{"formula": "tetragonal AuZr₃", "sg": "P4/mmm", "case": "(110)-oriented surface, 11.3-Å-thick slab", "xc": "MS-B86bl", "work function [eV]": 3.65}
{"formula": "AlB2-type scandium diboride", "sg": "P6/mmm", "case": "lead substituting for scandium, 1 in every 8 substituted", "xc": "DFT-PBEsol", "substitution energy [eV]": 5.94}
{"formula": "monoclinic W₄Zn₃MgO₁₆", "sg": "C2", "xc": "PET-OMAD-S (machine-learned potential)", "volume [Å³/atom]": 10.9}
{"formula": "tetragonal Fe₂Ba₂OSe₂F₂", "sg": "I4/mmm", "xc": "DFT-r2SCAN", "lattice constant a [Å]": 4.173, "lattice constant c [Å]": 19.73, "experiment": "a = 4.195, c = 19.522 Å (293 K, diffraction)"}
{"formula": "tetragonal GaZn₂AgSe₄", "sg": "I-42m", "case": "phosphorus substituting for selenium, 1 in every 16 substituted", "xc": "DFT-r2SCAN", "lattice constant a [Å]": 5.785, "lattice constant c [Å]": 11.26, "mean distance from the doped site to its 4 nearest neighbours [Å]": 2.349, "change in volume per atom [%]": -0.905}
{"formula": "tetragonal Sn₄CdTe₅", "sg": "I4", "case": "(110)-oriented surface, 7.0-Å-thick slab", "xc": "DFT-r2SCAN", "calculated band gap [eV]": 0.66}
{"formula": "trigonal Al₃Zn₂", "sg": "P-3m1", "case": "(11-20)-oriented surface, 9.8-Å-thick slab", "xc": "DFT (LDA)", "remark": "doubtful: it includes the strain energy of another functional's geometry", "surface energy [J/m2]": 1.01}
{"formula": "cubic ScRbCs₂F₆", "sg": "Fm-3m", "xc": "SevenNet-0 (machine-learned potential)", "remark": "doubtful: the cell and its end members may not have kept one structure", "energy of mixing from Cs3ScF6 and Rb3ScF6 in the Fm-3m structure [meV/atom]": -26.55}
{"formula": "6H-BaRuO3", "sg": "P63/mmc", "case": "La substituting for Ba (site 1 of 2), 1 in 6", "xc": "mBEEF", "remark": "doubtful: it includes the strain energy of another functional's geometry", "substitution energy [eV]": -1.62}
{"formula": "monoclinic BiInS₂", "sg": "C2/m", "case": "(010)-oriented surface, 3.7-Å-thick slab", "xc": "HISS", "remark": "doubtful: this k-mesh is coarse for a metal", "electron affinity [eV]": 4.69}
{"formula": "Ga₂InNi₂", "case": "thin film exposing the (10-10) face, thickness: approx. 11 Å, indexing: ordered cell, substitution: Pb for outermost Ga", "xc": "DFT-HSE06", "work function [eV]": 4.16}
{"formula": "orthorhombic AuLa₂", "sg": "Pnma", "xc": "SG4", "density of states within about 0.4 eV of the Fermi level [states/eV per atom]": 1.036}